formula & symmetry & system & functional & remark & result & observed \\
\hline
BeCdSi2P4 & No. 82 & temperature: 300, mass of: Be, mass: 24.3 & Boltzmann equation in r2SCAN, with Be's mass set to 24.3 & - & share of the lattice thermal conductivity that is tunnelling between modes at 300 K by the Boltzmann equation in r2SCAN, with one element's mass changed 0.50 %; share of the heat-carrying phonons' scattering that is by four-phonon collisions at 300 K by the Boltzmann equation in r2SCAN, with one element's mass changed 5.6 %; free path beyond which half of the heat is carried at 300 K by the Boltzmann equation in r2SCAN, with one element's mass changed 287.2 nm; lattice thermal conductivity along a at 300 K by the Boltzmann equation in r2SCAN, with one element's mass changed 20.07 W/(m K); lattice thermal conductivity along b at 300 K by the Boltzmann equation in r2SCAN, with one element's mass changed 20.07 W/(m K); lattice thermal conductivity along c at 300 K by the Boltzmann equation in r2SCAN, with one element's mass changed 18.92 W/(m K) & - \\
Ag4HgGe2S7 & No. 9 & - & r2SCAN+rVV10, harmonic & - & lowest phonon among the waves that double the cell (negative if imaginary) by r2SCAN 17 cm⁻¹; highest phonon at Γ without the LO shift by r2SCAN 421 cm⁻¹; lowest optical phonon at Γ (negative if imaginary) by r2SCAN 19 cm⁻¹; mean phonon frequency by r2SCAN 179 cm⁻¹; zero-point energy by r2SCAN 33.2 meV per atom; ratio of the lowest phonon gap's upper edge to its lower (1 if there is no gap) by r2SCAN 1.15 & - \\
Ta4NiGa & No. 97 & spin-orbit: if heavy & Ziman's formula (on r2SCAN's electron-phonon coupling, with PBEsol's spin-orbit correction) & - & rise of the phonon-limited resistivity with temperature at 300 K in r2SCAN, with any correction for spin-orbit coupling 0.355 % per K & - \\
WC-type VN & P-6m2 & - & r²SCAN & - & phonon-limited resistivity at 300 K along the best direction in r2SCAN, with any correction for spin-orbit coupling 19.20 μΩ cm & - \\
Ho2Hg & No. 62 & - & rev-vdW-DF2 & 4f moments left out & magnetic moment 0.00 μB per atom & - \\
ScHf2Sn & No. 63 & - & r²SCAN & - & highest vibration at Γ, without the longitudinal shift 201 cm⁻¹; lowest optical vibration 71 cm⁻¹; frequency of Sc in step with its own copies 170.8 cm⁻¹ & - \\
Ca5P8 & No. 12 & - & DD-r2SCANH & - & calculated band gap 2.04 eV & - \\
Ni5(SeO3)4Br2 & No. 2 & - & r2SCAN+U & - & largest atomic moment 1.69 μB; magnetisation 0.00 T; lead of parallel spins over the best other order -9 meV per magnetic atom & - \\
magnesium oxalate & No. 14 & temperature: 300, mass of: Mg, mass: 65.4 & Boltzmann equation in r2SCAN, with Mg's mass set to 65.4 & - & share of the lattice thermal conductivity that is tunnelling between modes at 300 K by the Boltzmann equation in r2SCAN, with one element's mass changed 5.66 %; share of the heat-carrying phonons' scattering that is by four-phonon collisions at 300 K by the Boltzmann equation in r2SCAN, with one element's mass changed 11.4 %; free path beyond which half of the heat is carried at 300 K by the Boltzmann equation in r2SCAN, with one element's mass changed 16.8 nm; lattice thermal conductivity along a at 300 K by the Boltzmann equation in r2SCAN, with one element's mass changed 8.09 W/(m K); lattice thermal conductivity along b at 300 K by the Boltzmann equation in r2SCAN, with one element's mass changed 3.77 W/(m K); lattice thermal conductivity along c at 300 K by the Boltzmann equation in r2SCAN, with one element's mass changed 4.73 W/(m K) & - \\
ScNi2In2 & P-3m1 & - & r2SCAN+rVV10 & - & volume 17.3 Å³ per atom & - \\
Ba4Sn2Bi5 & P2/m & - & r²SCAN & - & mean ε2 of the transitions between bands from 800 to 2500 nm 24.0; mean absorption of a small sphere in water from 700 to 1350 nm 7.0 μm² per μm³; mean absorption of a small sphere in water from 400 to 700 nm 17.1 μm² per μm³ & - \\
orthorhombic perovskite calcium manganite & - & - & r2SCAN+U+rVV10 & - & bulk modulus 198 GPa & bulk modulus = 173.4 GPa (orthorhombic perovskite, powder, synchrotron XRD in diamond anvil cell) \\
NaTaS5 & No. 14 & - & r2SCANh & - & formation energy -0.89 eV per atom & - \\
BaAgP & P63/mmc & (10-13) surface & r2SCAN+rVV10 & - & surface energy 0.89 J/m² & - \\
Pb7SnTe8 & No. 225 & - & r2SCAN+rVV10 & - & density 7.93 g/cm³; energy above competing phases 2 meV/atom; cohesive energy 3.29 eV/atom & - \\
Na2CuAs & No. 63 & - & r²SCAN & - & formation energy -0.47 eV per atom & - \\
Ca4ZnO5 & No. 12 & - & r²SCAN & - & shear modulus 65 GPa; Young's modulus 165 GPa & - \\
Bi2Mg4O9 & No. 165 & - & HSE06 & - & calculated least direct gap 2.85 eV; calculated band gap with spin-orbit coupling 2.87 eV & - \\
La3TiO & Pm-3m & - & r2SCAN+rVV10 & - & bulk modulus 62 GPa & - \\
Rb3AuGe4 & Pmmn & - & r²SCAN & - & lattice thermal conductivity along a at 300 K by the Boltzmann equation in r2SCAN 0.44 W/(m K); lattice thermal conductivity along b at 300 K by the Boltzmann equation in r2SCAN 0.36 W/(m K); lattice thermal conductivity along c at 300 K by the Boltzmann equation in r2SCAN 0.85 W/(m K); free path beyond which half of the heat is carried at 300 K by the Boltzmann equation in r2SCAN 14.9 nm; mean lattice thermal conductivity with one isotope of each element at 300 K by the Boltzmann equation in r2SCAN 0.55 W/(m K); share of the heat-carrying phonons' scattering that is by four-phonon collisions at 300 K by the Boltzmann equation in r2SCAN 15.0 % & - \\
Cu2Mg(PO4)2 & No. 2 & - & r2SCAN+U & - & bulk modulus 102 GPa & - \\
Ac3InS6 & No. 36 & - & r2SCAN+rVV10 & - & magnetic moment 0.00 μB per atom & - \\
Ac2MgO2 & No. 139 & - & r²SCAN & - & largest atomic moment 0.26 μB; magnetisation 0.00 T; size of the spin polarisation at Fermi level 0.00 % & - \\
Ho3N2 & No. 164 & - & r²SCAN & - & density 9.75 g/cm³; energy above competing phases 28 meV/atom; states at Fermi level 0.27 per eV per atom & - \\
Y2AuAl & No. 38 & - & r²SCAN & - & ratio of the second-greatest to the greatest of the three principal plasma energies 0.54; share of sunlight that a flat surface absorbs 42 %; transmittance of daylight through a film 200 nm thick 0.00 %; plasmonic quality −ε1/ε2 at 555 nm 0.47; reflectance at 555 nm 56 %; contrast of the reflectance between polarisations at 555 nm 10 points & - \\
Ho5ZnSe4 & No. 87 & - & anisotropic Eliashberg theory in r2SCAN & - & superconducting temperature by anisotropic Eliashberg theory in r2SCAN, with any correction for spin-orbit coupling 0.0 K & - \\
chalcopyrite CuAlSe2 & I-42d & - & r2SCAN+rVV10 & - & mean linear thermal expansion at 300 K in the full quasi-harmonic approximation by r2SCAN 8.0 10⁻⁶/K; share of the positive part of the expansion at 300 K that modes with a negative Grüneisen parameter cancel, by r2SCAN 14 %; highest thermal expansion in any direction at 300 K by r2SCAN 9.2 10⁻⁶/K; lowest thermal expansion in any direction at 300 K by r2SCAN 4.8 10⁻⁶/K; thermal expansion along the least expanding axis at 300 K by r2SCAN with dispersion forces 4.8 10⁻⁶/K & - \\
In4SbS8 & Cm & - & r²SCAN & - & bulk modulus 24 GPa & - \\
Ba2YF7 & No. 15 & - & r2SCAN0 & - & volume 14.9 Å³ per atom & - \\
GaSiO3 & No. 162 & - & r2SCAN+rVV10 & - & magnetic moment 0.00 μB per atom & - \\
MgMnTi2O6 & No. 146 & - & HSE06 & - & calculated least direct gap 3.40 eV & - \\
KCdScTe3 & No. 63 & (011) facet & r2SCAN+rVV10 & - & surface energy 0.41 J/m² & - \\